DFT results

## 2H-WSe<sub>2</sub> (space group P6<sub>3</sub>/mmc), -1.2% biaxial strain in the (0001) plane
r2SCAN+D3(BJ)-ATM results
lowest Γ-point phonon frequency excluding acoustic modes (imaginary reported as negative): 20.59 1/cm

## monoclinic GeSi<sub>3</sub> (space group Cm), +1% uniaxial strain along [001]
GFN1-xTB (tight binding) results
total energy per atom referenced to zero strain: 0.667 meV atom⁻¹
uniaxial stress (+ tensile, − compressive): 0.883 GPa

## hexagonal Cd<sub>2</sub>STe (space group P6<sub>3</sub>mc), P3m1 order with 50% unlike pairs
PBE+D3(BJ) results
volume: 29 Å3/atom

## Sn3SeTe2 (space group C2/m), -1.6% uniaxial strain along [010]
PET-MAD-S 1.6 (machine-learned potential) results
volume: 31 Å3/atom

## tetragonal MnFeO<sub>2</sub> (space group I4<sub>1</sub>/amd)
DFT-PBEsol results
volume: 10 Å3/atom

## rhombohedral CaSnO<sub>3</sub> (space group R-3)
DFT-PBE results
crystal density: 4.972 g/cc
average nearest-neighbor distance ⟨d<sub>NN</sub>⟩: 2.127 Å
length of lattice vector a: 5.563 Å
unit-cell parameter c: 15.46 Å
mean distance between the calcium site and the 6 closest atoms: 2.394 Å
experiment: a = 5.487, c = 15.287 Å (diffraction); CaSnO3 (perovskite type, Pnma): density = 5.572 g/cm³ (X-ray cell volume)

## GeSi3O8 (space group C2)
MACE-MPA-0 (machine-learned potential) results
volume: 16 Å3/atom

## In6Se5S, sheet
HSE06@PBE results
calculated direct band gap: 2.531 eV

## tetragonal Ba<sub>2</sub>TiSnO<sub>6</sub> (space group P4mm), -1% biaxial strain in the (001) plane
rigid-ion Morse (force field) results
remark: doubtful
volume: 13 Å3/atom

## LaLuO3 (space group P-3m1)
DFT-PBEsol results
remark: without LO-TO splitting
ω<sub>max</sub>(Γ): 538 1/cm

## MnAl (space group Pm-3m)
DFT-PBEsol results
net spin moment: 0.9 μB per atom

## HfVO4 (space group Cmmm), on the lattice of TiVO4
BLYP results
net spin moment: 0.2 μB per atom